Calculated properties

- Al2PSb [P3m1]: PBE+D3(BJ) formation energy -0.2 eV/atom
- trigonal Te [P3121]: PET-OMat-S+D3(BJ) (machine-learned potential) K_0 34 GPa; vs experimental value: bulk modulus 23 GPa (298 K)
- PtNi3 [P2/m, #10], at 12 GPa: PBE unit-cell parameter a 2.546 Å, lattice parameter b 4.230 Å, c lattice constant 4.384 Å, mass density 13.07 g cm⁻³, mean nearest-neighbour (NN) spacing 2.453 Å, min. Ni–1NN distance 2.442 Å
- beta-zirconium [Im-3m, #229]: CHGNet 0.3.0 (machine-learned potential) ΔE (vs. P6/mmm phase) -35.27 meV/atom
- CaF2 [Fm-3m]: PBEsol unit-cell parameter a 5.418 Å, mass density 3.260 g cm⁻³, mean nearest-neighbour (NN) spacing 2.346 Å, min. Ca–1NN distance 2.346 Å, longest Ca–neighbour distance in the first coordination sphere 2.346 Å; vs experimental value: a = 5.463 Å (fluorite type), density 3.18 g/cm³ (natural)
- AuCuNiSn [Pmn2_1, #31], +0.5% axial strain in the [001] direction: PBE calculated bandgap energy 0.0 eV
- cubic perovskite CsHgF3 [Pm-3m, #221], +2.4% biaxial strain parallel to (001), zero out-of-plane strain: r²SCAN calculated lowest direct bandgap 2.968 eV
- zinc-blende indium phosphide, +1% axial strain in the [111] direction: GFN1-xTB (tight binding) frequency of the lowest Γ-point optical mode (negative values denote imaginary frequencies) 328.8 1/cm
- NbWTe4 [P-6m2, #187]: rev-vdW-DF2 atomic volume 26 Å³/atom
- Zr4HfC2N3 [I4/mmm, #139]: SevenNet-0 (machine-learned potential) atomic volume 13 Å³/atom
- ordered In0.25Ga0.25Al0.5P [Cm, #8]: HSE06@PBE calculated lowest direct bandgap 2.456 eV
- ordered VSe1.5Te0.5 [Pmn2_1, #31]: PBE+D3(BJ) density of electronic states g(E) within roughly 0.4 eV on either side of the Fermi level 0.542 states/eV per atom, spin polarisation of the electronic states near the Fermi level -18.90 %, max. atomic spin moment m_s 0.808 Bohr magnetons
- zinc-blende AlP [F-43m], -1.2% biaxial strain in the (110) plane: SevenNet-l3i5+D3(BJ) (machine-learned potential) energy relative to the unstrained structure 3.224 meV/atom, mean in-plane stress σ_∥ (positive = tensile) -2.150 GPa
- ZnSiO3 (zinc metasilicate) [Pmn2_1, #31]: PBE (remark: doubtful) hole effective mass m_h* harmonically averaged over directions 2.599 m0
- In2NiAg2Cu7 [Pmm2], on the lattice of Pt2NiAg2Cu7: LDA calculated bandgap energy 0.0 eV
- Zr2TiSiO8 [I-4m2, #119], +2% biaxial strain parallel to (001): PBE perpendicular strain ε_⊥ along the (001) normal -1.236 %
- NaYAsBr [P4/mmm], -3% biaxial strain in the (001) plane, other dimensions held: PBEsol energy relative to the unstrained structure 25.29 meV/atom, mean in-plane stress σ_∥ (positive = tensile) -5.875 GPa
- In2S3 [R-3m], -1% uniaxial strain along [1-100]: PBE+D3(BJ) atomic volume 22 Å³/atom; vs experimental value: unstrained In2S3 (R-3c): volume 21.83 Å³/atom (diffraction)
- Rb4MoS4 [P-43m]: PBEsol atomic volume 32 Å³/atom
- GaVO4 (gallium vanadate) [Cmmm, #65]: MACE-MPA-0+D3(BJ) (machine-learned potential) atomic volume 10 Å³/atom
- ordered Hg0.5Zn0.5Se [R3m, #160]: rev-vdW-DF2 ΔE (vs. P-3m1 phase) -117.3 meV/atom
- Ag2SnPbI6 [P4/m, #83]: PET-OMAD-S (machine-learned potential) formation energy -0.2 eV/atom
- ordered Ga0.75Al0.25Sb [Amm2, #38], +1% axial strain in the [010] direction: LDA calculated lowest direct bandgap 0.179 eV
- Sc2AlN3 [I4/mmm, #139], uniaxial strain ∥ [110]: +3%, transverse dimensions constant: r2SCAN0 calculated lowest direct bandgap 2.576 eV